First-principles data

monoclinic Ga2S3; PBEsol (remark: without LO-TO splitting); maximum zone-center phonon frequency (no LO-TO splitting) 392 cm⁻¹; vs measured: highest zone-centre phonon = 407 cm⁻¹ (powder, Raman scattering)